Simulation summary

crystal  space group  case  theory  calculated E_gap [eV]  experiment
Zr2Si  I4/mmm  (100) surface, 7.7 Å film  DFT (PBEsol)  0.0  bulk Zr2Si (tetragonal, I4/mcm): band gap = 0 eV (metallic, no gap)
SnCuSbSe3  P21/m, #11  (110) face, 10.7 Å film  HSE06 hybrid DFT  1.3  -
PdLiRbF6  P312, #149  (11-20) face, 7.9 Å film  r2SCAN meta-GGA  0.2  -
Pt2ZnGe2  P-3m1  (10-10) surface, 11.2 Å film  HISS  0.0  -
SeO2  Pmc21  -  evGW@r2SCAN  6.5  -
BeZn2SeTe2  P3m1  (11-20) surface, 8.2 Å film  BEEF-vdW  2.0  -
MgZn3S4  Cm  -  HSE06 hybrid DFT  3.5  Zn0.75Mg0.25S (alloy, P63mc): band gap = 3.95 eV (film, 300 K, optical transmission)
NbGeTe4  Cmc21  -  r2SCAN+D3(BJ)  0.0  -
Pt4La2MgCa3  C222, #21  -  vdW-DF-C09  0.0  -
MgSbSe2Br  C2/m  -  TASK  2.4  -
WMo2Se4Te2  Cm  sheet, 2 layers  N12-SX  1.3  -
AlLa3O  Cmcm, #63  (100) face, 7.6 Å film  HSE06 hybrid DFT  0.0  -
InMg3  P63/mmc, #194  -  DFT (PBEsol)  0.0  InMg3 (AuCu3 type, Pm-3m): band gap = 0 eV (a metal, no gap)
PdSc6Si2  P-62m, #189  (10-10) face, 18.9 Å film  HSE06 hybrid DFT  0.0  -
TiY8  I4/mmm, #139  (101) face, 8.8 Å film  DFT-LDA  0.0  -
Ga2Co2Sr  I4/mmm, #139  (100) face, 4.1 Å film  HISS  0.0  -
tungstenite (tungsten disulphide)  P63/mmc, #194  -  GLLB-SC  1.5  band gap = 1.35 eV (indirect, bulk)
ZnCdMgSe3  Imm2, #44  (010) face, 6.2 Å film  PBEsol+D3(BJ)  1.8  -
silver zinc tin sulfide  I-42m, #121  -  HSE06 hybrid DFT  1.4  -
Co6Ti7  R-3m, #166  (10-11) face, 4.2 Å film  PBEsol+SOC  0.0  -
AlInSbAs  P3m1, #156  (11-20) face, 13.0 Å film  HISS  1.6  -
Zn3Mg2S3Te2  R3m, #160  -  MS1  1.0  -
WFe5Si4  -  slab model of the (110) surface, about 8 Å thick (on the ordered crystal's own axes)  HSE06 hybrid DFT  0.0  -
NaSO4  P-1, #2  (001) face, 17.3 Å film  r2SCAN+D3(BJ)  4.6  -
disilver trioxide  Fdd2, #43  -  HSE06 hybrid DFT  1.7  -
Cu2CoSc3  Cmmm, #65  (010) face, 13.4 Å film  r2SCAN meta-GGA  0.0  -
GaBaGe  P-6m2, #187  -  HSE06 hybrid DFT  0.0  -
WTiZrTe6  P312, #149  -  r2SCAN meta-GGA  0.0  -
Sc4Au2CuGa  R-3m  -  HSE06 hybrid DFT  0.0  -
Al3BP3As  Pmm2  -  r2SCAN meta-GGA  0.9  -
Al3Ga2IrSc3  -  slab model of the (10-10) surface, about 12 Å thick (on the ordered crystal's own axes), with Si for the outermost Ga  HSE06 hybrid DFT  0.0  -
PtVNb6  I4/mmm, #139  -  HSE06 hybrid DFT  0.0  -